DFT results

Task: estimate the PBE+D3(BJ) result for a nanosheet of 1T-hafnium disulphide (2 layers).
Answer: cleavage energy E_cl 0.42 J m-2

Task: estimate the DFT-PBEsol result for C2 Hf1 Si1(11-20) [P63mc] (5.0 Å film).
Answer: calculated lowest direct bandgap 0.231 eV

Q: What does SevenNet-0 (machine-learned potential) give for a neutral missing zirconium atom (site 1 of 3) in C1 Hf2 N4 Zr3 [Cm] (30-atom cell, from the pure elements)?
A: The ΔE_f is 4.72 eV.

Q: What does DFT-PBEsol give for the (11-20) surface of In4NP2As [R3m] (8.1 Å film)?
A: The surface energy is 0.47 J m-2.

Task: estimate the r2SCAN+D3(BJ) result for Mo1 S2 Se2 W1 [Pm].
Answer: electron effective mass 0.64 m0

Task: estimate the DFT-PBEsol result for C2 Si1 Ta1 [P3m1].
Answer: volume 12.2 Å^3/atom

Q: What does RPBE give for the (11-20) surface of layered hexagonal AlN [P63/mmc] (16.5 Å film)?
A: The ionization energy is 4.39 eV.
In the lab, AlN (P63mc) shows an ionisation energy of 9.5 eV (air-exposed epitaxial film, unchanged after sputter and anneal, synchrotron ARUPS).

Task: estimate the DFT-PBEsol result for Cd2 S2 Se1 Zn1(100) [Imm2] (4.1 Å film).
Answer: ionization energy 5.89 eV

Q: What does DFT-PBEsol give for Cs2 H6 Pt1(110) [Fm-3m] (9.4 Å film)?
A: The separation of the film's two opposite outermost atomic planes is 8.444 angstrom and the shortest interatomic distance is 1.628 angstrom.

Task: estimate the PBE+D3(BJ) result for Cd1 I4 Mg1 [P21/m].
Answer: average distance between Cd and its 4 nearest neighbours 2.810 angstrom

Task: estimate the DFT-r2SCAN result for As1 Ga2 Sb1(11-20) [P3m1] (6.2 Å film).
Answer: electron affinity χ 4.54 eV

Q: What does WC give for elemental silicon-II(110) (11.9 Å film) (remark: doubtful: it includes the strain energy of another functional's geometry)?
A: The surface energy is 1.31 J m-2.
Experiment gives Si (Fd-3m) a surface energy of 1.81 J/m² (single crystal, (110) face, double cantilever beam).

Q: What does GW (G₀W₀@PBE) give for table salt (NaCl)?
A: The calculated E_g is 8.02 eV.
Measurements on it find a band gap of 8.97 eV.

Task: estimate the DFT-PBEsol result for the (100) face of protactinium diantimonide (PaSb2) [P4/nmm] (6.4 Å film).
Answer: calculated E_g 0.00 eV

Task: estimate the DFT-PBE result for C2 Nb1 Ta1 [P-6m2].
Answer: density of electronic states g(E) within roughly 0.2 eV on either side of the Fermi level 0.781 states/eV per atom and Fermi-surface average of v_F 3.483 10⁵ m/s

Task: estimate the DFT-PBEsol result for Ni1 Pd1(10-10) [P-3m1] (9.2 Å film).
Answer: surface energy 1.62 J m-2

Task: estimate the DFT-r2SCAN result for Al2 N1 P1 [R3m] (remark: doubtful: it includes the strain energy of another functional's geometry).
Answer: E_form -0.83 eV/atom

Q: What does DFT-PBEsol give for a neutral missing scandium atom (site 2 of 2) in N5 Sc3 Y2 [R-3m] (30-atom cell)?
A: The mean outward displacement of first-shell atoms from the defect site is 0.175 angstrom and the largest atomic shift in the host crystal is 0.178 angstrom.

Q: What does PBE+D3 give for the (001) surface of GaAlS3 [C2/m] (20.3 Å film)?
A: The calculated lowest direct bandgap is 1.725 eV.

Q: What does DFT (LDA) give for Ni2Al5 [P63/mmc]?
A: The density of electronic states g(E) within roughly 0.4 eV on either side of the Fermi level is 0.354 states/eV per atom.

Q: What does PET-OMat-S (machine-learned potential) give for Ge1 Si2 Sn1 [Cm]?
A: The E_form is 0.31 eV/atom.

Q: What does DFT-PBE give for Bi1 Pb1(110) [P4/mmm] (7.3 Å film) (remark: doubtful: it includes the strain energy of another functional's geometry)?
A: The surface energy is 0.33 J m-2.

Task: estimate the PBE+D3(BJ) result for a sheet of 3R-MoSe2 [R3m] (2 layers).
Answer: cleavage energy E_cl 0.58 J m-2

Q: What does r2SCAN+rVV10 give for a nanosheet of stannous oxide (SnO) [Pmn21] (1 layer) (remark: doubtful)?
A: The b lattice parameter is 3.959 angstrom.

Task: estimate the DFT-PBEsol result for a sheet of InAlSTe2.
Answer: density of electronic states g(E) within roughly 0.4 eV on either side of the Fermi level 0.308 states/eV per atom

Q: What does DFT-PBEsol give for a bismuth substitutional on silicon in Co1 Ni1 Si1 [F-43m] (1 in 8)?
A: The unit cell dimension a is 5.365 angstrom, the average distance from the dopant site to its 4 nearest neighbors is 2.464 angstrom and the change in cell volume per atom is 4.410 %.

Q: What does HSE06@PBE give for the (001) surface of rock-salt YN [Fm-3m] (4.9 Å film)?
A: The calculated E_g is 1.78 eV.
Experiment gives bulk YN (Fm-3m) a band gap of 1.5 eV.

Task: estimate the DFT-PBEsol result for C3 Hf2 Ta1(100) [C2/m] (13.6 Å film).
Answer: surface energy 1.86 J m-2

Task: estimate the vdW-DF2 result for RuCo3Ni2 [P3m1] (remark: doubtful: it includes the strain energy of another functional's geometry).
Answer: E_form 0.20 eV/atom

Task: estimate the r2SCAN+rVV10 result for Ag1 Au3 Pd2(010) [C2/m] (12.8 Å film).
Answer: vacuum work function 4.88 eV

Q: What does HSE06@PBE give for the (100) surface of YZnAsO [P4/nmm] (5.9 Å film)?
A: The calculated lowest direct bandgap is 0.981 eV.
When bulk YZnAsO (P4/nmm) is measured, the band gap is 1.9 eV (optical).

Task: estimate the LAK result for Cl substituting for C (site 2 of 2) in Zr2CN [P-3m1] (1 in 9).
Answer: density of electronic states g(E) within roughly 0.4 eV on either side of the Fermi level 0.267 states/eV per atom